First-principles data

r2SCAN gives C_O (site 1 of 2) in dimagnesium silicate (Mg₂SiO₄) in P3̄m1, trigonal (sublattice concentration 1/24) a substitution energy of 9.11 eV.

r2SCAN predicts that V_Ga[0] (3-fold site) in YGa₆ in P4/nbm, tetragonal (calculated in a cell of 28 atoms) has a density of states within about 0.4 eV of the Fermi level of 0.255 states/eV per atom.

PBEsol predicts that a BaCuCrTe₃(010) slab in P2₁/m, monoclinic (8.4 Å thick) has a net magnetic moment of 0.50 μB/atom.

PBEsol predicts that a dittmarite-type KH₂NiPO₅(100) slab (8.3 Å thick) has a net magnetic moment of 0.20 μB/atom.

PBEsol gives V_Se[0] (site 3 of 3) in a sheet of Hf₃TiS₅Se₃ (calculated in a cell of 36 atoms) a height between the outermost atoms of 3.288 Å, a mean outward shift of the defect site's first shell of neighbours of 0.336 Å and a largest shift of a host atom of 0.341 Å.

HSE12s predicts that Br_Te (5-fold site) in Sc₃Te₄ in Cmmm, orthorhombic (sublattice concentration 1/16) has a density of states within about 0.4 eV of the Fermi level of 0.350 states/eV per atom.

MEAM (force field) gives Mn₂FeNi in I4̄m2, tetragonal a shear modulus (Hill average) of 49.88 GPa, a Young's modulus (Hill average) of 135.0 GPa, an elastic constant C11 of 195.8 GPa, an elastic constant C12 of 135.6 GPa, an elastic constant C13 of 129.8 GPa and an elastic constant C33 of 193.3 GPa.

r2SCAN gives Be substituting for B (site 3 of 4) in Ga2B4As3Sb3 in P3m1 (1 in 12) a lattice constant a of 3.775 Å, a lattice constant c of 18.59 Å, a mean distance from the doped site to its 4 nearest neighbours of 2.357 Å and a change in volume per atom of 1.055 %.

LDA predicts that Ti₄Co₃Pd in R3̄m, rhombohedral has a density of states within about 0.4 eV of the Fermi level of 1.396 states/eV per atom, a spin polarisation near the Fermi level of 0.66 % and a largest spin moment on one atom of 0.207 μB.

r2SCAN+rVV10 predicts that Pt_Zn in zinc metagermanate ilmenite (sublattice concentration 1/8) has a substitution energy of 5.08 eV.

r2SCAN gives Lu_Pb in lead diselenide (PbSe₂) in I4/mcm, tetragonal (dopant: Lu, 25%) a lattice constant a of 6.396 Å, a lattice constant c of 7.621 Å, a mean distance from the doped site to its 8 nearest neighbours of 2.963 Å and a change in volume per atom of -4.749 %.

r2SCAN+SOC predicts that Cᵢ[0] in LaRhAl₄Si₂ in P4/mmm, tetragonal (32-atom host supercell, chemical potentials taken from the elemental phases) (remark: doubtful: it includes the strain energy of another functional's geometry) has a formation energy of 2.00 eV.

r2SCAN+D3(BJ) gives V_I[0] (site 2 of 2) in silver monoiodide (AgI) in P6₃mc, hexagonal (32-atom host supercell, I-rich regime) a formation energy of 3.08 eV.

MACE-MPA-0 (machine-learned potential) predicts that V_Al[0] (6-fold site) in Ru₅Al₆ in C2/m, monoclinic (33-atom host supercell, Al-rich regime) has a formation energy of 3.40 eV.

PBEsol predicts that N_C in SrHfB₂C₂ in P3̄m1, trigonal (sublattice concentration 1/8) has a substitution energy of 0.72 eV.

r2SCAN predicts that Hf_In (site 1 of 2) in In₂GaAl₃P₆ in P3m1, trigonal (sublattice concentration 1/6) (remark: doubtful) has a net spin moment of the cell of 0.495 μB and a largest spin moment on one atom of 0.189 μB.

PBEsol gives a 2D sheet of Nb₂Mo₂O₁₁ in R3̄m, rhombohedral (1L) a mean electron effective mass of 0.55 m_e.

WC predicts that an IrZn₂Ge(0001) slab in P6₃/mmc, hexagonal (12.3 Å thick) (remark: doubtful: it includes the strain energy of another functional's geometry) has a surface energy of 1.21 J/m2.

vdW-DF2 gives a (0001) slab of Mn₂Ga₂Sn (thickness t ≈ 15 Å (ordered-cell indices)) a work function of 4.85 eV.

r2SCAN+SOC gives a Hf₅TiRh₄(101) slab in P4/mmm, tetragonal (9.6 Å thick) a work function of 4.10 eV.

PET-OMat-S (machine-learned potential) gives InMnVF6 in P312 (remark: without LO-TO splitting) a highest zone-center phonon frequency of 464 cm-1.

r2SCAN gives V_N[0] (site 2 of 3) in ScAl₅N₆ in P4̄m2, tetragonal (calculated in a cell of 48 atoms) a mean outward shift of the defect site's first shell of neighbours of 0.048 Å and a largest shift of a host atom of 0.073 Å.

r2SCAN predicts that a Ba₃Zn₂P₄(010) slab in C2/m, monoclinic (4.3 Å thick) has a mean distance to the nearest neighbour of 2.540 Å, a distance between the film's outermost nuclei of 2.734 Å and a shortest distance between two atoms of 2.144 Å.

PET-OMAD-S (machine-learned potential) predicts that ScAl₂Si₂ in P3̄m1, trigonal has a volume of 18.1 Å³/atom.

r2SCAN gives NaICl2 in R-3m a lattice constant a of 4.338 Å and a lattice constant c of 23.36 Å.

PET-OMAD-S (machine-learned potential) predicts that a neutral Ru-on-P antisite in Ru3P2 in P-3m1 (30-atom cell, P-rich) has a formation energy of 4.67 eV.

WC predicts that an In₂GaPSb₂(112̄0) slab in P3m1, trigonal (4.4 Å thick) has an ionization energy of 4.96 eV.

r2SCAN+D3(BJ) gives a 2D sheet of H₄NI phase III (1L) an electron affinity of 1.90 eV.

mBEEF predicts that Ag_Mg in orthorhombic magnesium germanium nitride in Pna2₁, orthorhombic (sublattice concentration 1/8) has a computed widest gap near the Fermi level of 2.030 eV and a computed gap between filled and empty levels of 0.169 eV. In experiments on MgGeN2 (Pna21), the band gap is 4.28 eV (film, optical transmittance).

MS0 predicts that Se_P in Ba₂ScP₂ in C2/c, monoclinic (sublattice concentration 1/12) has a density of states within about 0.4 eV of the Fermi level of 0.615 states/eV per atom.

PBEsol predicts that a MgSc₂MnO₆(112̄0) slab in R3̄, rhombohedral (7.9 Å thick) has an electron affinity of 4.39 eV.

PBEsol+SOC gives a (010) slab of ScZrZn₃ (slab thickness of about 13 Å, indexed in the ordered cell, Sc atoms nearest the surface replaced with Lu) a computed band gap of 0.00 eV.